First-principles data

1. monoclinic Cs<sub>12</sub>Ag<sub>2</sub>S<sub>5</sub> in C2/m, monoclinic: PBE theoretical E<sub>gap</sub> 1.61 eV
2. orthorhombic MnCrO<sub>4</sub> in Cmcm, orthorhombic: r²SCAN mean atomic volume 12.2 Å3/atom; vs observed: volume 12.84 Å³/atom (298 K, diffraction)
3. rhombohedral Li<sub>2</sub>Mn<sub>3</sub>Te<sub>2</sub>O<sub>12</sub> in R-3, rhombohedral: r²SCAN highest magnetic moment on any atom 4.20 Bohr magnetons, magnetisation μ<sub>0M</sub> 0.00 T, energetic preference for ferromagnetism over the lowest-lying alternative ordering -11 meV per magnetic atom
4. hexagonal Zr<sub>5</sub>SiSb<sub>3</sub> in P6<sub>3</sub>/mcm, hexagonal: r²SCAN energy liberated on incorporation of H<sub>2</sub> 0.69 eV per molecule, relative mass taken up as H<sub>2</sub> in the first step 0.24 %
5. orthorhombic CsPrMo<sub>2</sub>O<sub>8</sub> in Pccm, orthorhombic: HSE06 (remark: 4f levels left out) theoretical E<sub>gap</sub> 5.29 eV
6. monoclinic UO<sub>2</sub>(SeO<sub>3</sub>) in P2<sub>1</sub>/m, monoclinic: r2SCAN+rVV10 theoretical E<sub>gap</sub> 2.40 eV
7. tetragonal Ta<sub>3</sub>W<sub>5</sub>Ni<sub>2</sub> in P4mm, tetragonal: PBE magnetization M 0.00 μB/atom
8. cubic Rh<sub>4</sub>CuGa<sub>3</sub> in Im-3m, cubic: r²SCAN formation energy per atom -0.61 eV/atom
9. orthorhombic YCuS<sub>2</sub> in P2<sub>1</sub>2<sub>1</sub>2<sub>1</sub>, orthorhombic: HSE06 theoretical E<sub>gap</sub> 2.33 eV
10. VCoP in Pnma: PBE magnetization M 0.00 μB/atom
11. trigonal NaCa<sub>2</sub>Fe<sub>3</sub>O<sub>9</sub> in P-3c1, trigonal: r²SCAN (remark: the magnetic order is undecided) magnetization M 0.73 μB/atom
12. monoclinic NaOsWO<sub>6</sub> in P2<sub>1</sub>/m, monoclinic: r2SCAN+rVV10 formation energy per atom -1.86 eV/atom
13. trigonal Cs<sub>2</sub>TeI<sub>6</sub> in P-3m1, trigonal: r2SCAN+rVV10 theoretical E<sub>gap</sub> 1.54 eV; vs observed: Cs2TeI6 (Fm-3m): optical gap 1.59 eV (UV-vis reflectance)
14. orthorhombic BaThS<sub>5</sub> in Pmmm, orthorhombic: r²SCAN formation energy per atom -1.61 eV/atom
15. monoclinic MnFeF<sub>6</sub> in P2<sub>1</sub>/c, monoclinic: r2SCAN+U mean atomic volume 12.5 Å3/atom
16. K2CuAuCl6 in P-1: HSEsol theoretical E<sub>gap</sub> 1.39 eV
17. trigonal LiSiBO<sub>4</sub> in P3<sub>1</sub>21, trigonal: r²SCAN magnetization M 0.00 μB/atom
18. rhombohedral AcCoH<sub>6</sub> in R-3m, rhombohedral: r²SCAN formation energy per atom -0.49 eV/atom
19. tetragonal K<sub>2</sub>HgO<sub>2</sub> in I4/mmm, tetragonal: PBE density 4.59 g cm⁻³, signed distance to the hull of all other phases (positive above) -250 meV per atom, E<sub>coh</sub> 2.72 eV/atom
20. tetragonal RbPt<sub>4</sub>P in P4/mmm, tetragonal: r²SCAN formation energy per atom -0.21 eV/atom
21. monoclinic Se in C2/m, monoclinic: HSE06 theoretical direct gap E<sub>g</sub>^dir 1.21 eV; vs observed: Se (P3221): smallest direct gap 1.95 eV (at an unstated temperature)
22. monoclinic Cu<sub>2</sub>GaAlSe<sub>4</sub> in Pc, monoclinic: HSE06 theoretical E<sub>gap</sub> 1.69 eV; vs observed: CuAl0.5Ga0.5Se2 (alloy): band gap 2.21 eV (single crystal, 10 K, from A exciton series, wavelength-modulated reflectivity)
23. Ni2In-type SrF<sub>2</sub>: r2SCAN0 theoretical direct gap E<sub>g</sub>^dir 9.71 eV, density 5.04 g cm⁻³, signed distance to the hull of all other phases (positive above) 145 meV per atom; vs observed: SrF2 (Fm-3m): density 4.24 g/cm³ (theoretical full density)
24. Rb3LiBe4As4 in P-3m1: r2SCAN+rVV10 density 3.82 g cm⁻³, signed distance to the hull of all other phases (positive above) 54 meV per atom, E<sub>coh</sub> 3.17 eV/atom
25. tetragonal U<sub>2</sub>OsSi in I4/mmm, tetragonal: r²SCAN mean atomic volume 17.5 Å3/atom
26. orthorhombic Cd<sub>3</sub>SbI<sub>3</sub> in Amm2, orthorhombic: r2SCAN+rVV10 mean atomic volume 40.2 Å3/atom
27. monoclinic Lu<sub>4</sub>B<sub>2</sub>O<sub>9</sub> in P2<sub>1</sub>/m, monoclinic: HSE06 theoretical direct gap E<sub>g</sub>^dir 6.14 eV, density 7.95 g cm⁻³, signed distance to the hull of all other phases (positive above) 48 meV per atom
28. triclinic CoMoI<sub>6</sub> in P1, triclinic: r2SCAN+U+rVV10 highest magnetic moment on any atom 2.58 Bohr magnetons, magnetisation μ<sub>0M</sub> 0.21 T, modulus of the electron spin polarization P(E<sub>F</sub>) 96 %, energetic preference for ferromagnetism over the lowest-lying alternative ordering 8 meV per magnetic atom
29. orthorhombic Co<sub>2</sub>Pt in Cmcm, orthorhombic: r²SCAN highest magnetic moment on any atom 2.07 Bohr magnetons, magnetisation μ<sub>0M</sub> 1.31 T, modulus of the electron spin polarization P(E<sub>F</sub>) 49 %, energetic preference for ferromagnetism over the lowest-lying alternative ordering 141 meV per magnetic atom
30. orthorhombic Na<sub>3</sub>TiF<sub>8</sub> in Cmcm, orthorhombic: r²SCAN formation energy per atom -3.07 eV/atom
31. rhombohedral RbHgCl<sub>3</sub> in R-3c, rhombohedral: HSE06 theoretical E<sub>gap</sub> 4.38 eV
32. monoclinic LaLuO<sub>3</sub> in P2<sub>1</sub>/m, monoclinic: HSE06 formation energy per atom -3.52 eV/atom